Calculated properties

DFT-r2SCAN gives hexagonal MgBe$_{2}$N$_{2}$ (P6$_{3}$/mmc) a mean atomic volume of 8 Å3/atom. Experiment gives MgBe2N2 (P-3m1) a volume of 7.70 Å³/atom (diffraction).

r2SCAN+rVV10 gives orthorhombic K$_{2}$MgTiS$_{4}$ (Fddd) an E$_{form}$ of -1.6 eV atom⁻¹.

DFT-r2SCAN predicts that monoclinic Zn$_{2}$Be$_{3}$Te$_{5}$ (P2$_{1}$) has a bulk modulus of 55 GPa.

DFT-PBEsol predicts that SrCu6HgIn6O14 (R-3) has a shear modulus of 33 GPa and a Young's modulus E of 92 GPa.

DFT-r2SCAN predicts that monoclinic VO$_{2}$F (Cc) has a mean atomic volume of 12 Å3/atom.

r2SCAN+rVV10 gives cubic Sn$_{2}$TaF$_{9}$ (P2$_{1}$3) an E$_{form}$ of -3.0 eV atom⁻¹.

DFT-r2SCAN predicts that L12 FePd3 (Pm-3m) has a net magnetization of 1.1 Bohr magnetons per atom. Experimentally, it has a saturation moment per atom of 1.09 μB (Cu3Au type, 0 K, ordered state).

DFT-r2SCAN predicts that the orthorhombic Mn$_{3}$Fe$_{9}$Si$_{4}$ (031) surface (Amm2) has an E$_{surf}$ of 1.9 J m⁻².

r2SCAN+rVV10 predicts that tetragonal LiBaGa$_{2}$AlN$_{4}$ (I4/m) has a bulk modulus of 129 GPa.

DFT-r2SCAN predicts that tetragonal B$_{4}$As$_{3}$P (I$\bar{4}$2m) has a bulk modulus of 148 GPa.

DFT-PBEsol gives the (10-13) surface of Mo2Tc2C3 (P63/mmc) a vacuum work function of 4.5 eV.

DFT-r2SCAN gives orthorhombic Mo$_{2}$C (Pbcn) a bulk modulus of 308 GPa. In experiments on it, the bulk modulus is 307 GPa (by high-pressure x-ray diffraction).

DFT-r2SCAN gives tetragonal Tb$_{2}$Ge$_{2}$O$_{7}$ a bulk modulus of 150 GPa.

DFT-r2SCAN predicts that the orthorhombic Ba$_{2}$Ac$_{2}$GeSe$_{2}$S (100) surface (Pmma) has an E$_{surf}$ of 0.4 J m⁻².

HSEsol, of the electrons alone, at long wavelengths predicts that orthorhombic Al$_{2}$HfO$_{5}$ (Cmcm) has a RI of 1.800 and a n$_{max}$ − n$_{min}$ of 0.065.

r2SCAN0 gives triclinic K$_{4}$Ta$_{2}$Se$_{9}$ (P$\bar{1}$) an E$_{form}$ of -1.1 eV atom⁻¹.

DFT-r2SCAN predicts that β-TlB$_{3}$O$_{5}$ has a shear modulus of 17 GPa and a Young's modulus E of 41 GPa.

r2SCAN+U gives cubic PbV$_{2}$O$_{7}$ (Pa$\bar{3}$) a theoretical direct gap E$_{g}$^dir of 2.35 eV.

DFT-r2SCAN gives orthorhombic La$_{2}$Au$_{2}$Al (Immm) a net magnetization of 0.0 Bohr magnetons per atom.

the study of a defect (r2SCAN+rVV10, against HSE06's band edges) gives the H interstitial (H$_\text{i}$) in tetragonal Zn$_{4}$Sb$_{2}$Te$_{3}$ (P$\bar{4}$m2) an E$_{f}$(defect) at E$_{F}$ = (E$_{V}$ + E$_{C}$)/2 for the most favorable chemical potentials of 0.98 eV.

DFT-r2SCAN predicts that the O interstitial (O$_\text{i}$) in tetragonal Zr$_{3}$Si$_{2}$ (P4/mbm) has an E$_{b}$ of one added O atom of 4.79 eV, a volume occupied by a single inserted O atom of 2.8 Å3 and a net cell magnetic moment change ΔM for one added O atom of 0.00 μB.

DFT-r2SCAN gives rhombohedral Co$_{18}$Ni$_{14}$IrCu$_{11}$ (R$\bar{3}$m) (remark: the magnetic order is undecided) a largest atomic magnetic moment of 2.00 μB, a μ_0M_s of 1.03 T, an absolute value of the spin polarization at E$_{F}$ of 51 % and an energy advantage of parallel spin alignment over the best alternative arrangement of 0.0 meV per magnetic atom.

DFT-r2SCAN gives the D022 TaAl$_{3}$ (101) surface a vacuum work function of 4.4 eV. Measurements on TaAl3 (phase not stated) find a work function of 3 eV (1500 K, approximate).

DFT-r2SCAN gives tetragonal Zr$_{4}$NbC$_{5}$ (I4/mmm) a bulk modulus of 245 GPa.